Within GGA-PBE, IrCo3 (space group Cmc21) (+1.6% biaxial strain in the (001) plane, other dimensions held) is found to have a calculated band gap of 0.00 eV.

Ba3SnTa2O9 (space group P63/mmc) was studied in AM05, where its calculated band gap equals 2.26 eV.

Experimentally, La2O3 (P-3m1) has a band gap of 5.5 eV (optical edge). Within r²SCAN+D4, A-type La2O3 is found to have a calculated band gap of 4.23 eV.

SbInSeTe2 (space group R3m) (on the lattice of SbGaSeTe2) was studied in PBE+D3(BJ), where its calculated band gap equals 0.00 eV.

Within GGA-PBE, HfMoWTiO8 (space group Pmmm) (+1% biaxial strain in the (100) plane) is found to have a calculated band gap of 0.00 eV.

When HfO2 (monoclinic, P21/c) is measured, the band gap is 6.0 eV (approximate). anatase HfO2 (space group I41/amd) was studied in GGA-PBE, where its calculated band gap equals 4.45 eV.

AgNi2Al (space group F-43m) (at 12 GPa) was studied in GGA-PBE, where its calculated band gap equals 0.00 eV.

Within HSE06@PBE, AlB7N8 (space group Cm) (at 2 GPa) is found to have a calculated band gap of 3.38 eV.

GeSi11 (space group P3m1) was studied in HSE, where its calculated band gap equals 1.12 eV.

Within GGA-PBEsol, MnFeAu2 (space group Pmmm) (on the lattice of MnFePt2) is found to have a calculated band gap of 0.00 eV.

La3FeAl2O9 (space group P4/mmm) was studied in LAK, where its calculated band gap equals 0.00 eV.

AuB3O6 (space group C2) was studied in GGA-PBEsol, where its calculated band gap equals 0.00 eV.